Simulation summary

monoclinic C₁₆H₆F₄N₂O₂ (space group P2₁/c, monoclinic), at 6 GPa
functional: r²SCAN+D3(BJ)
unit-cell parameter a: 12.56 Å
b: 4.330 Å
c: 10.32 Å
volumetric mass density: 2.227 g/cm3
average nearest-neighbor distance ⟨d_NN⟩: 1.217 Å
minimum distance from C to its nearest neighbors: 1.076 Å
measured: C16H6F4N2O2 (P21/c): a = 12.708, b = 4.634, c = 11.596 Å (single crystal, 100 K, synchrotron single-crystal X-ray diffraction, on the paper's own axes)

Pt5InGe (space group P4/mmm), +1.5% biaxial strain in the (001) plane
functional: DFT-r2SCAN
unit-cell parameter a: 4.051 Å
c: 7.058 Å
volumetric mass density: 16.67 g/cm3
average nearest-neighbor distance ⟨d_NN⟩: 2.621 Å
minimum distance from In to its nearest neighbors: 2.861 Å
maximum first-shell In–neighbour separation r_max: 2.865 Å

orthorhombic Hf₂TiVO₈ (space group Pmm2, orthorhombic), at 1.5 GPa
functional: DFT-r2SCAN
unit-cell parameter a: 3.827 Å
b: 3.896 Å
c: 9.971 Å
volumetric mass density: 6.520 g/cm3
average nearest-neighbor distance ⟨d_NN⟩: 1.960 Å
minimum distance from Hf to its nearest neighbors: 1.991 Å

monoclinic C₂N₄O₄Se₃ (space group C2/c, monoclinic)
functional: r²SCAN+D3(BJ)
unit-cell parameter a: 13.98 Å
b: 8.681 Å
c: 8.624 Å
volumetric mass density: 3.049 g/cm3
average nearest-neighbor distance ⟨d_NN⟩: 1.442 Å
β angle of the conventional unit cell: 127.5 deg

monoclinic Pb₃Zn₄Te₇ (space group Cm, monoclinic)
functional: DFT-HSE06
unit-cell parameter a: 14.84 Å
b: 4.447 Å
c: 15.12 Å
volumetric mass density: 5.912 g/cm3
average nearest-neighbor distance ⟨d_NN⟩: 2.742 Å
β angle of the conventional unit cell: 90.65 deg

monoclinic Ga₄TaNb₃O₁₆ (space group C2, monoclinic)
functional: DFT-HSE06
unit-cell parameter a: 9.204 Å
b: 11.15 Å
c: 6.727 Å
volumetric mass density: 6.503 g/cm3
average nearest-neighbor distance ⟨d_NN⟩: 1.916 Å
β angle of the conventional unit cell: 132.6 deg

La2CuN3 (space group Immm), +1.2% biaxial strain in the (100) plane
functional: DFT-r2SCAN
unit-cell parameter a: 3.613 Å
b: 3.972 Å
c: 12.76 Å
volumetric mass density: 6.955 g/cm3
average nearest-neighbor distance ⟨d_NN⟩: 2.165 Å
minimum distance from Cu to its nearest neighbors: 1.986 Å

Mo2N (space group I41/amd), +0.8% uniaxial strain along [110]
functional: DFT-r2SCAN
unit-cell parameter a: 4.274 Å
c: 7.911 Å
volumetric mass density: 9.465 g/cm3
average nearest-neighbor distance ⟨d_NN⟩: 2.089 Å
minimum distance from N to its nearest neighbors: 2.089 Å
maximum first-shell N–neighbour separation r_max: 2.140 Å
measured: unstrained Mo2N (tetragonal, I41/amd): a = 4.21, c = 8.06 Å; unstrained Mo2N (β, tetragonal, I41/amd): density = 9.3 g/cm³